Calculated properties

At the vdW-DF level, rhombohedral Zn₅Se₃Te₂ [R3m, rhombohedral] shows a calculated minimum direct band gap of 0.642 eV.
According to HSE06+D3(BJ), a free-standing 2D crystal of trigonal SbTeCl [P3m1, trigonal] (2 monolayers) has a calculated minimum direct band gap of 1.202 eV and a hole effective mass (harmonic mean over directions) of 1.043 m_e.
At the sX-LDA level, the (001) surface of SrPb2F6 [Immm] (6.2 Å film) shows a calculated minimum direct band gap of 6.104 eV.
According to HISS+SOC, CaPtH4 [Immm] has a calculated minimum direct band gap of 2.680 eV.
According to HISS, the (110) surface plane of orthorhombic Al₂NP [Pmc2₁, orthorhombic] (15.1 Å slab) has a calculated minimum direct band gap of 2.680 eV.
At the HSE06 hybrid DFT level, the (100) surface plane of PbFCl-type BaFCl (6.5 Å slab) shows a calculated minimum direct band gap of 5.675 eV.
According to HSE12, monoclinic SrCuInSe₃ [P2₁/m, monoclinic] has a calculated minimum direct band gap of 1.441 eV.
At the WC level, the (100) surface of CaBiS2Cl [C2/m] (6.6 Å film) shows a calculated minimum direct band gap of 1.243 eV.
According to GW (G0W0 from r2SCAN), the (100) surface plane of tetragonal Ba₄SbTe₂Br [I4/mmm, tetragonal] (6.9 Å slab) has a calculated minimum direct band gap of 2.702 eV.
At the HSE06 hybrid DFT level, the (110) surface of half-Heusler TiNiGe [F-43m] (11.9 Å film) shows a calculated minimum direct band gap of 0.571 eV.
According to vdW-DF3-opt2, a free-standing 2D crystal of rhombohedral AsP [R3̄m, rhombohedral] (2 monolayers) has a calculated minimum direct band gap of 1.669 eV. Experimentally, bulk P0.5As0.5 (alloy, Cmce) has a band gap of 0.26 eV (absorption edge from polarised infrared reflection).
According to HSE06 hybrid DFT, RbLiCd3O4 [Cm] has a calculated minimum direct band gap of 2.121 eV.
According to HISS, the (010) surface plane of monoclinic In₅NP₂As₂ [Cm, monoclinic] (6.1 Å slab) has a calculated minimum direct band gap of 1.786 eV.
According to HSE06+D3, a free-standing 2D crystal of monoclinic Hf₂ZrTiSe₈ [C2/m, monoclinic] (2 monolayers) has a calculated minimum direct band gap of 0.803 eV.
At the PBEsol+D3(BJ) level, the (112̄0) surface plane of trigonal CdZn₂S₂Te [P3m1, trigonal] (10.2 Å slab) shows a calculated minimum direct band gap of 1.285 eV.
At the HSE12s level, the (101) surface plane of t-LaNbO₄ (4.9 Å slab) shows a calculated minimum direct band gap of 5.968 eV. Experiment gives bulk LaNbO4 (monoclinic fergusonite, C2/c) a band gap of 4.35 eV (powder, UV-vis diffuse reflectance).